At the LDA level, RuAl3 (Cmcm, No. 63) (on the lattice of NiAl3) shows a density of states within about 0.2 eV of the Fermi level of 0.379 states/eV per atom.
At the r2SCAN level, ordered BeZnSe0.5S1.5 (Cm, No. 8) shows a hole mass (harmonic mean over directions) of 0.431 m_e, a highest zone-centre vibration of the computed cell of 558.8 cm⁻¹ and an energy of mixing from BeZnSe2 and BeZnS2 in the Cm structure of 5.187 meV/atom.
According to LAK, MoMnFeAl (P4mm, No. 99) (+1.2% biaxial strain in the (100) plane) has a density of states within about 0.2 eV of the Fermi level of 0.365 states/eV per atom, a mean Fermi velocity of 2.714 10⁵ m/s, an energy relative to the unstrained cell of 5.144 meV/atom and a mean in-plane stress, positive in tension of 5.455 GPa.
According to r2SCAN, LaAuZnAl2 (I-4m2, No. 119) has a volume of 20.6 Å³ per atom.
At the PBEsol level, TiNbRh4Al2 (Pmm2, No. 25) (on the lattice of TiNbCo4Al2) shows a resistivity at 300 K of 51.0 μΩ cm.
At the r2SCAN level, ordered Mg0.5Zn0.5O (P3m1, No. 156) (2 + 2 superlattice) shows a volume of 11.8 Å³ per atom.
At the PBEsol level, M-type lutetium tantalate (C2/c, No. 15) (-2.4% biaxial strain in the (001) plane) shows a lowest optical phonon at the zone centre (negative if imaginary) of 112.8 cm⁻¹, a mean electronic relative permittivity of 4.901 and a long-wavelength refractive index (mean over directions) of 2.214. Experimentally, unstrained LuTaO4 (M'-type fergusonite, P2/a, P2/c) has an electronic permittivity of 4.18 (ceramic, 300 K, infrared reflectivity fit).
According to r2SCAN, Ag2MnPbTe4 (I-42m) has a net moment of 0.52 μB per atom.
According to PBEsol, CdBeSSe (P-4m2) has a hole mass (harmonic mean over directions) of 0.354 m_e, a shear modulus (Hill average) of 29.23 GPa, a Young's modulus (Hill average) of 76.92 GPa, an elastic constant C11 of 111.8 GPa and an elastic constant C12 of 33.24 GPa.
At the EAM (force field) level, tungsten (P6/mmm, No. 191) (remark: doubtful: it relaxed to a cell whose proportions differ from the given one's by over 8%; without LO-TO splitting) shows a top optical phonon of 185 cm⁻¹.
According to HSE06, CrFePt2 (I-4m2, No. 119) has a calculated band gap of 0.00 eV.
At the PBEsol level, MoZr2TiN4 (Pmm2) shows a lowest optical phonon at the zone centre (negative if imaginary) of -158.3 cm⁻¹.
At the PET-MAD-S 1.6 (machine-learned potential) level, HfNi2Si2 (I4/mmm) (at 10 GPa) (remark: without LO-TO splitting) shows a top optical phonon of 576 cm⁻¹.
According to HSE06, CoPt4Ni (P4/mmm) (+0.75% uniaxial strain along [100]) has a net moment of 0.74 μB per atom.
According to mBJ, YHfNbO6 (P-31c, No. 163) has a calculated band gap of 4.50 eV.
At the MACE-MPA-0 (machine-learned potential) level, TiPdIn (Cmcm, No. 63) shows a shear modulus (Hill average) of 40.07 GPa, a Young's modulus (Hill average) of 105.4 GPa, a Poisson's ratio (Hill average) of 0.315, a longitudinal speed of sound in a polycrystal of 4.175 km/s, a transverse speed of sound in a polycrystal of 2.168 km/s and an elastic Debye temperature of 278.4 K.
According to PBEsol, HfSeTe (F-43m, No. 216) (remark: without LO-TO splitting) has a top optical phonon of 199 cm⁻¹.
At the BEEF-vdW level, AgCuGa2Se2Te2 (C2, No. 5) shows a volume of 27.7 Å³ per atom.
At the PBEsol level, orthorhombic LaScO3 (Pnma) (+0.8% biaxial strain in the (001) plane) shows a volume of 13.2 Å³ per atom. When unstrained LaScO3 (Pnma) is measured, the volume is 13.31 Å³/atom (diffraction).
According to r2SCAN, Ba2AgAu4As3 (P-4m2) has a lowest optical phonon at the zone centre (negative if imaginary) of -25.39 cm⁻¹.
According to HSE06, FrCs4HBr4 (I4/m, No. 87) (-1.5% uniaxial strain along [100]) has a volume of 47.1 Å³ per atom.
At the LDA level, TaWCSe2 (P3m1, No. 156) shows an energy of formation of -0.57 eV per atom.
At the HSE06 level, Li2MgCdBiSb (Pmm2, No. 25) (+1.8% shear strain between [001] and [100]) shows a calculated smallest direct gap of 0.906 eV, an energy relative to the unstrained cell of 0.726 meV/atom and a shear stress of 0.509 GPa.
According to GW (G₀W₀@r2SCAN), K2Cd2STe2 (C2/m) has a calculated band gap of 2.78 eV.
At the HSE06 level, Ba2CoAuN (P4/mmm, No. 123) shows an energy of formation of -0.36 eV per atom.
At the PBEsol level, Sr2YAgSe4 (P2/m, No. 10) (at 4 GPa) shows a volume of 24.6 Å³ per atom.
At the PET-OMat-S (machine-learned potential) level, Pd3IrGeSi3 (R3, No. 146) shows a lowest optical phonon at the zone centre (negative if imaginary) of 73.02 cm⁻¹.
According to r2SCAN+rVV10, CuGePS (R3m, No. 160) (+1.12% shear strain between [1-100] and [11-20]) has a density of states within about 0.2 eV of the Fermi level of 0.042 states/eV per atom.
At the PBEsol level, Pb2CdS3 (Immm, No. 71) (remark: without LO-TO splitting) shows a top optical phonon of 238 cm⁻¹.
At the MS-PBEl level, LiZnAsO4 (I-4, No. 82) shows a volume of 13.4 Å³ per atom.
At the CAM-B3LYP level, tin dioxide (Pbca, No. 61) (remark: doubtful: this method may have relaxed the cell to another structure than the given one) shows a lowest optical phonon at the zone centre (negative if imaginary) of 79.92 cm⁻¹.
At the HSE06 level, GeSnO3 (R-3c, No. 167) shows a calculated smallest direct gap of 3.550 eV.